Computed values

We ran DFT (PBEsol) on the (100) surface of SrCaTi2O6 in I-42m (5.5 Å film) and found that its IP is 5.3 eV.

We ran DFT (PBEsol) on indium monochloride(001) in Cmcm, no. 63 (20.3 Å film) and found that its IP is 4.9 eV.

We ran r2SCAN meta-GGA on rock salt scandium(III) nitride(001) (11.3 Å film) and found that its IP is 3.7 eV.

When ordered Ga₀.₅Al₀.₅P(112̄0) in R3m, no. 160 (7.8 Å film) is calculated with r2SCAN meta-GGA, the IP is 5.9 eV.

When the (101) surface of tetragonal TlInSe2 in I4/mcm (10.4 Å film) is calculated with DFT (PBEsol), the IP is 4.8 eV.

We ran BLYP+D3(BJ) on ilmenite-type magnesium metastannate(0001) (14.3 Å film) and found that its IP is 5.8 eV.

When elemental silicon(110) (9.7 Å film, hydrogen-capped) is calculated with HSE06 hybrid DFT, the IP is 5.1 eV.

We ran r2SCAN+D3(BJ) on a freestanding sheet of 2H-tungsten(IV) sulfide in P6₃/mmc, no. 194 (4 layers) and found that its IP is 5.3 eV. Experiment gives WS2 (R3m) an ionisation energy of 5.74 eV (film, 1 layer).

We ran DFT-LDA on a freestanding sheet of SnPt₂Se₆ in C2/m, no. 12 (1 layer) and found that its IP is 5.6 eV.

We ran DFT (PBEsol) on zinc blende aluminum monophosphide(110) (9.7 Å film) and found that its IP is 5.7 eV.

We ran r2SCAN meta-GGA on Na₃BiO₄(100) in I4̄2m, no. 121 (10.5 Å film) and found that its IP is 6.1 eV.

When the (001) surface plane of ferruccite (sodium borofluoride) in Cmcm, no. 63 (3.5 Å film) is calculated with HSE06@PBE, the IP is 11.0 eV.

When a freestanding sheet of H₄SnN₂F₂ in C2/m, no. 12 (1 layer) is calculated with HSE06@PBE, the IP is 6.9 eV.

We ran PW91 on bismuth thioiodide(010) in Pnma, no. 62 (6.2 Å film) and found that its IP is 5.6 eV. Experiment gives BiSI (Pnma) an ionisation energy of 6.1 eV (approximate; BiOI contamination observed on sample surface).

We ran optB86b-vdW on ordered Mg₀.₅Zn₀.₅O(112̄0) in P3m1, no. 156 (9.8 Å film) and found that its IP is 5.9 eV.

When a freestanding sheet of Bi₃SbTe₆ in Pm, no. 6 (1 layer) is calculated with r2SCAN+D3(BJ), the IP is 5.4 eV.

When the (0001) surface of beta-Si3N4 in P63/m (5.8 Å film) is calculated with PBE0@PBE, the IP is 7.5 eV.

When In₅GaAs₆(010) in Cm, no. 8 (19.5 Å film) is calculated with DFT (PBE), the IP is 4.8 eV.

We ran HSE06@PBE on the (11-20) surface of wurtzite GaAs in P63mc (8.0 Å film) and found that its IP is 5.5 eV. When GaAs (F-43m) is measured, the ionisation energy is 5.5 eV (sum of gap and electron affinity).

When ordered Mg₀.₇₅Zn₀.₂₅O(110) in P4/mmm, no. 123 (6.3 Å film) is calculated with DFT (PBEsol), the IP is 4.8 eV.

We ran vdW-DF-cx on zinc blende boron antimonide(110) (7.4 Å film) and found that its IP is 4.9 eV.

We ran DFT (PBE) on a sheet of InSbSe2Te (remark: doubtful) and found that its IP is 5.3 eV.

When a freestanding sheet of NiSO in R3m, no. 160 (1 layer) is calculated with rev-vdW-DF2 (remark: doubtful), the IP is 5.7 eV.

We ran r2SCAN meta-GGA on Tl₂TiF₆(112̄0) in P3̄m1, no. 164 (5.9 Å film) and found that its IP is 7.9 eV.

When a freestanding sheet of MoTe₄Br is calculated with revTPSS, the IP is 5.1 eV.

When the (110) surface of Rb2SiF6 in Fm-3m (12.2 Å film) is calculated with r2SCAN meta-GGA, the IP is 8.5 eV.

We ran DFT (PBEsol) on potassium sulfhydrate(010) in P2₁/m, no. 11 (7.3 Å film) and found that its IP is 4.8 eV.

When CdMnS₂(112̄0) in R3m, no. 160 (8.2 Å film) is calculated with DFT (PBEsol) (remark: not the ground state), the IP is 4.9 eV.

We ran HSE06@PBE on AlBN₂(112̄0) in R3m, no. 160 (4.3 Å film) and found that its IP is 5.7 eV.

We ran DFT (PBE) on Ga₅PAs₂Sb₂(100) in Imm2, no. 44 (8.3 Å film) and found that its IP is 4.8 eV.

When a sheet of r-BN in R3m (5 layers) is calculated with HSE06@PBE (remark: doubtful), the IP is 6.1 eV.

We ran r2SCAN meta-GGA on cubic strontium difluoride(110) (6.1 Å film) and found that its IP is 6.6 eV. In experiments on SrF2 (Fm-3m), the ionisation energy is 10.96 eV (printed as work function, Fermi energy plus half the gap).